Computed values

- Sr6Al2O in No. 225: WC density of states within about 0.2 eV of the Fermi level 1.238 states/eV per atom
- Ti3Cu4 in No. 139, uniaxial strain ∥ [110]: -1.5%: SOGGA density of states within about 0.2 eV of the Fermi level 0.533 states/eV per atom, spin polarisation near the Fermi level 2.38 %, largest spin moment on one atom 0.254 μB [measured: unstrained Ti3Cu4 (I4/mmm): ordered moment 0.17 μB (single crystal, for Ti, 5 K, single-crystal neutron diffraction)]